Calculated properties

triclinic Ag₂HgGeS₂TeSe [P1] by DFT-PBEsol => V/N 25.0 A^3/atom
monoclinic TlAlPAs [Cc] by DFT-HSE06 => theoretical Eg^dir 1.138 eV
monoclinic Sr₂Ag₃In [Cm] by DFT-HSE06 => electronic density of states near the Fermi level (within about 0.2 eV) 0.480 states/eV per atom, Hill shear modulus 15.07 GPa, Young's modulus (Voigt–Reuss–Hill average) 39.95 GPa, VRH Poisson's ratio 0.326, polycrystalline P-wave velocity 3.069 km s⁻¹, polycrystalline transverse sound velocity 1.560 km s⁻¹
In4PAs2Sb [P-4m2] by DFT-PBEsol => heat of formation -0.14 eV atom⁻¹
hexagonal LuCuGa [P6₃/mmc] by BEEF-vdW => heat of formation -0.46 eV atom⁻¹
ZrS [P4/nmm], +1% biaxial strain in the (001) plane by PET-MAD-S 1.6 (machine-learned potential) => ΔE vs. the undeformed cell 3.299 meV/atom, mean biaxial stress (tension positive) 2.736 GPa
delta-AuSn [P63/mmc], +1% uniaxial strain along [11-20] by SOGGA (remark: doubtful: the k-mesh, or the interpolation on it, may be too coarse) => ΔE vs. the undeformed cell 0.003 meV/atom, stress along the uniaxial loading direction (positive for tension) 0.206 GPa
trigonal Ca₂LaS₃ [P-3m1] by DFT-HSE06 (remark: without LO-TO splitting) => ω_max(Γ) 306 cm^-1
rhombohedral Cr₃N₂ [R-3m], under uniaxial strain of -2.4% in the [1-100] direction by DFT-r2SCAN (remark: without LO-TO splitting) => ω_max(Γ) 640 cm^-1
hexagonal close-packed Al, [0001] axis strained by +1.6%, remaining dimensions unchanged by EAM (force field) => softest optical mode frequency at q = 0 (negative if unstable) 123.7 cm^-1
rhombohedral ZnMg₃S₃Se [R3m], keeping the CdMg₃S₃Se lattice by MVS => theoretical Eg^dir 3.113 eV
tetragonal Ag₄IClBr₂ [I-4] by DFT-HSE06 => theoretical band-gap energy 2.50 eV
Rh2CuAl [Fm-3m] by DFT-r2SCAN => heat of formation -0.57 eV atom⁻¹
tetragonal Sr₂ZnO₂ClBr [I4mm] by r2SCAN+D3(BJ)-ATM => softest optical mode frequency at q = 0 (negative if unstable) 84.68 cm^-1, ⟨ε∞⟩ 3.646, directionally averaged long-wavelength refractive index 1.909, Δn (ne − no) 0.001
tetragonal AlBAs₂ [P-4m2], -3% biaxial strain parallel to (100), zero out-of-plane strain by DFT-r2SCAN => ΔE vs. the undeformed cell 28.02 meV/atom, mean biaxial stress (tension positive) -8.789 GPa
CsCl-type RhIn, +1.6% biaxial strain parallel to (110), zero out-of-plane strain by PET-OMat-S (machine-learned potential) => ΔE vs. the undeformed cell 8.172 meV/atom, mean biaxial stress (tension positive) 4.614 GPa
cubic BaGeF₆ [Fm-3m] by DFT-r2SCAN => V/N 21.1 A^3/atom [experimental value: BaGeF6 (R-3m): volume = 13.63 Å³/atom (diffraction)]
rhombohedral SrNiH₆ [R-3m] by MACE-MPA-0 (machine-learned potential) => elastic stiffness constant C44 24.23 GPa, VRH Poisson's ratio 0.269, polycrystalline P-wave velocity 4.816 km s⁻¹, polycrystalline transverse sound velocity 2.708 km s⁻¹, Debye temperature from elastic constants 422.6 K
fluorite-type PtIn₂, under uniaxial strain of +2.25% in the [110] direction by DFT-PBEsol => electronic density of states near the Fermi level (within about 0.2 eV) 0.380 states/eV per atom, average Fermi velocity 11.25 10⁵ m/s, ΔE vs. the undeformed cell 3.327 meV/atom, stress along the uniaxial loading direction (positive for tension) 2.139 GPa
NiAs-type AlP, P = 8 GPa by DFT (LDA) (remark: without LO-TO splitting) => ω_max(Γ) 466 cm^-1
cubic CsRbSe [F-43m] by DFT-PBEsol => softest optical mode frequency at q = 0 (negative if unstable) 66.94 cm^-1, ⟨ε∞⟩ 3.544, directionally averaged long-wavelength refractive index 1.883, Δn (ne − no) 0.000
Sc2InGaN4 [Cmmm], +3.6% biaxial strain in the (100) plane, other dimensions held by DFT-r2SCAN => theoretical band-gap energy 0.30 eV
Hf3Si4C7 [R3m] by SevenNet-0 (machine-learned potential) => softest optical mode frequency at q = 0 (negative if unstable) 32.56 cm^-1
C15 NbCr₂ [Fd-3m], under uniaxial strain of +0.8% in the [001] direction by PET-OMat-S (machine-learned potential) => ΔE vs. the undeformed cell 0.399 meV/atom, stress along the uniaxial loading direction (positive for tension) 1.200 GPa